Computed values

formula, symmetry, case, functional, remark, result, experimental value
SnSi2O6, C2, -, rigid-ion Morse (force field), -, mean atomic volume 14.8 Å3/atom, -
B11 TiCu, -, +0.75% biaxial strain in the (001) plane, DFT-PBEsol, -, lattice parameter a 3.105 Å; c 5.794 Å; calculated density 6.625 g cm⁻³; mean distance to the closest neighbouring atom 2.577 Å; shortest Ti–neighbor distance in the first coordination shell 2.613 Å; (001) out-of-plane strain -0.839 %, "unstrained TiCu (γ, tetragonal, P4/nmm): a = 3.108, c = 5.887 Å; unstrained TiCu (amorphous): density = 6.25 g/cm³"
Al3P2Sb, P3m1, -, DFT-PBEsol, -, calculated density 3.163 g cm⁻³; mean distance to the closest neighbouring atom 2.414 Å; lattice parameter a 4.022 Å; c 9.917 Å; mean distance d_avg of the 4 nearest atoms from the Al site 2.473 Å, -
Hf2Ti2VN5, R3m, -, TPSS, -, mean density of states in a window of roughly ±0.2 eV centred on E_F 0.459 states/eV per atom, -
CrO, P42/mmc, +1.6% biaxial strain in the (001) plane, SCAN, -, mean atomic volume 11.7 Å3/atom, -
Bi3SbTe6, -, "free-standing 2D crystal, +2% uniaxial strain along a shortest lattice vector", DFT-PBEsol, -, ionisation energy 5.29 eV, -
cubic lanthanum aluminium oxide, Pm-3m, "+2.4% biaxial strain in the (001) plane, other dimensions held", DFT-PBE, doubtful, hole effective mass (harmonic mean over directions) 0.933 m₀, -
Ca5OSe4, I4/mmm, -, SevenNet-l3i5 (machine-learned potential), -, lowest zone-center optical phonon frequency (negative if imaginary) -165.7 1/cm, -
WSSe, P3m1, -, DFT (LDA), -, calculated min. direct gap 0.993 eV, "WSSe (alloy, P63/mmc): optical gap = 1.77 eV (1 layer, micro-photoluminescence peak)"
Sr3Ir2O7, C2/m, -, DFT-PBE, doubtful: it includes the strain energy of another functional's geometry, formation energy -1.74 eV per atom, -
vanadium(IV) sulfide, -, free-standing 2D crystal, DFT-PBE, doubtful, net magnetic moment μ 0.17 Bohr magnetons per atom, -
B2 ScCd, Pm-3m, -, DFT-PBEsol, -, calculated density 6.169 g cm⁻³; mean distance to the closest neighbouring atom 3.019 Å; lattice parameter a 3.486 Å; mean distance d_avg of the 12 nearest atoms from the Sc site 3.175 Å, "a = 3.513 Å (CsCl type, 298 K)"